DFT results

1. Sr3S2Te (space group P-3m1, no. 164): PET-OMAD-S+D3(BJ) (machine-learned potential) atomic volume 28.2 A^3/atom
2. RuIr4 (space group R-3m, no. 166): SevenNet-l3i5 (machine-learned potential) atomic volume 14.4 A^3/atom
3. TiTaNbRu3 (space group P4mm, no. 99): DFT-r2SCAN atomic volume 15.4 A^3/atom
4. Li2SiS3 (space group Cc, no. 9): SevenNet-l3i5 (machine-learned potential) atomic volume 19.9 A^3/atom
5. K2CaCl4 (space group C2/m, no. 12): MACE-MPA-0 (machine-learned potential) atomic volume 29.9 A^3/atom
6. Na2ZnO2 (space group I4/mmm, no. 139): DFT-PBEsol atomic volume 14.3 A^3/atom
7. InAl4P4N (space group R3m, no. 160): GFN1-xTB (tight binding) atomic volume 20.8 A^3/atom
8. FrBiF6 (space group R-3): r2SCANh+SOC atomic volume 19.5 A^3/atom
9. Ag2Al2SO3 (space group Pc, no. 7): DFT-PBEsol atomic volume 14.3 A^3/atom
10. Y2ZrZn3 (space group C2/m): BEEF-vdW atomic volume 21.5 A^3/atom
11. Mo2RhCo (space group Pmmm): DFT-PBEsol atomic volume 13.4 A^3/atom
12. VCr3Se3S3 (space group P1): MACE-MPA-0 (machine-learned potential) (remark: not the ground state) atomic volume 19.0 A^3/atom
13. BaZrO3 (space group I4/mcm), +1.5% biaxial strain in the (001) plane: rVV10 (remark: doubtful) atomic volume 15.6 A^3/atom; vs experiment: unstrained BaZrO3 (Pm-3m): volume 14.73 Å³/atom (diffraction)
14. HfS2Cl2 (space group P-1, no. 2): rVV10 atomic volume 23.6 A^3/atom
15. PtO (space group P42/mmc): DFT-r2SCAN atomic volume 13.0 A^3/atom; vs experiment: volume 12.34 Å³/atom (diffraction)
16. Ag2ZnSiS2Te2 (space group Fmm2, no. 42): DFT-HSE06 atomic volume 25.4 A^3/atom